Formula  Space group  Case  expt.  Method  Remark  Result
TaWMo3  I4mm  Zr substituting for W, 1 in 5  -  HSE  -  substitutional energy 0.2 eV
(101̄0) rhombohedral Mg-Au-Zn compound Mg₄AuZn₃ surface  R3̄m, rhombohedral  film 4.0 angstroms in thickness  -  HSE  -  workfunction 3.5 eV
Ta3Mo  P21/m  (010) surface, 4.6 Å film  -  PBEsol+DMFT  -  largest lasting magnetic moment of any d shell in the paramagnetic regime 0.091 μB; maximum equal-time d-shell moment 1.748 μB; m*/m_band 1.026
tetragonal dizirconium silicide  I4/mcm, tetragonal  point defect Cr_Si, 1/8 substitution  -  GGA-PBEsol  -  substitutional energy 3.5 eV
orthorhombic HfGe (hafnium germanide)  Cmcm, orthorhombic  (110) surface plane, film 10.4 angstroms in thickness  bulk HfGe (Pnma): band gap = 0 eV (metallic, no gap)  MS-PBEl  -  theoretical bandgap energy 0.0 eV
hexagonal cesium auride oxide  P6₃/mmc, hexagonal  point defect V_Cs⁰, relative to the pure elements, supercell of 30 atoms  -  GGA-PBEsol  -  defect formation enthalpy ΔH_f 2.3 eV
(100) orthorhombic In₂Ga₃As₂Sb₃ surface  Imm2, orthorhombic  film 6.5 angstroms in thickness  -  rev-vdW-DF2  doubtful  workfunction 4.5 eV
monoclinic Ti₅Ge (titanium germanide)  C2/m, monoclinic  point defect Sc_Ti (site 1 of 3), 1/30 substitution  -  HSE  -  substitutional energy 0.2 eV
rhombohedral InAl₃P₂As₂  R3m, rhombohedral  point defect Se_P (next to 1 Al and 3 In), 1/8 substitution  -  LDA  -  theoretical widest band gap in the vicinity of the Fermi level 1.177 eV; theoretical energy separation between the highest filled and lowest empty states 0.000 eV
In8AlGaAs10  Cm  -  -  vdW-DF-C09  doubtful: it includes the strain energy of another functional's geometry  enthalpy of formation -0.2 eV per atom
monoclinic strontium orthogermanate  P2₁/m, monoclinic  -  -  SevenNet-l3i5 (machine-learned potential)  -  average volume per atom 16 Å³ per atom
(001) orthorhombic V₃SiC surface  Pnma, orthorhombic  film 11.1 angstroms in thickness  -  rev-vdW-DF2  doubtful: it includes the strain energy of another functional's geometry  surface energy 3.0 J m-2